DFT results

TlPb2F5 (I4/mmm) was studied in r2SCAN+rVV10, where its bulk elastic modulus equals 41 GPa.
Within GGA-PBEsol, ordered AlP0.5As0.5 (R-3m) is found to have a bulk elastic modulus of 71 GPa.
Within MACE-MPA-0 (machine-learned potential), Ni2IrSi4 (R-3m) is found to have a bulk elastic modulus of 175 GPa.
PdVN2 (I-42d) was studied in PET-OMat-S (machine-learned potential), where its bulk elastic modulus equals 173 GPa.
AlInS3 (R3c) was studied in GGA-PBEsol, where its bulk elastic modulus equals 88 GPa.
CsTaCl6 (F-43m) was studied in r²SCAN, where its bulk elastic modulus equals 6 GPa.
As measured, CoTi (Pm-3m) has a bulk modulus of 154 GPa. B2 CoTi (Pm-3m) was studied in r²SCAN, where its bulk elastic modulus equals 159 GPa.
Within GGA-PBEsol, Ga3Ag7 (C2/m) is found to have a bulk elastic modulus of 106 GPa.
Within PET-OMat-S (machine-learned potential), ordered CdSiP0.5As1.5 (P1) (P1 ordered phase, 58% dissimilar pairs) is found to have a bulk elastic modulus of 57 GPa.
NbMo3C2N2 (R-3m) was studied in PET-MAD-S 1.6 (machine-learned potential), where its bulk elastic modulus equals 258 GPa.
Within HSE12s, CoTa (P4/mmm) (remark: doubtful: a missing or small moment may come from starting with too little spin, or none) is found to have a bulk elastic modulus of 222 GPa.
GaTi3Mn2S8 (R-3m) (same cell size and shape as Mn2Cr3GaS8) was studied in r²SCAN (remark: doubtful), where its bulk elastic modulus equals 93 GPa.